Computed values

LaCoAsH in P4/nmm, #129 | r2SCAN meta-GGA | average volume per atom 16 Å³ per atom
NaLiMn2F6 in Pc, #7 | r2SCAN meta-GGA | average volume per atom 12 Å³ per atom
Ba2BiF in C2/c, #15 | r2SCAN meta-GGA | average volume per atom 36 Å³ per atom
RaBaGe in Pnma | HSE06 hybrid DFT | average volume per atom 41 Å³ per atom
MgCoNi in Cmcm | r2SCAN meta-GGA | average volume per atom 13 Å³ per atom
Rb2Pt3Se4 in Fmmm, #69 | DFT (PBE) | average volume per atom 29 Å³ per atom
K2Co2O5 in Cmce, #64 | r2SCAN+U | average volume per atom 19 Å³ per atom
TaFeB3 in Cmcm, #63 | r2SCAN meta-GGA | average volume per atom 9 Å³ per atom
V3Co3Ni2Pt4 in I-4m2, #119 | r2SCAN meta-GGA | average volume per atom 13 Å³ per atom
MgPtTeO6 in P312, #149 | r2SCAN+rVV10 | average volume per atom 12 Å³ per atom
Ac4N2S3 in C2/m, #12 | r2SCAN meta-GGA | average volume per atom 28 Å³ per atom
YZnSn in P3m1 | r2SCAN meta-GGA | average volume per atom 23 Å³ per atom
Cs2AgAuCl6 in P-1, #2 | r2SCAN+rVV10 | average volume per atom 28 Å³ per atom; vs experiment: Cs2AgAuCl6 (Fm-3m): volume = 28.53 Å³/atom (diffraction)
Sr2MnReO6 in I4/mmm | DFT (PBE) | average volume per atom 12 Å³ per atom
PrMg3 in Fm-3m | r2SCAN meta-GGA | average volume per atom 26 Å³ per atom; vs experiment: volume = 25.48 Å³/atom (diffraction)
RbTl2AlF6 in Immm | r2SCAN meta-GGA | average volume per atom 18 Å³ per atom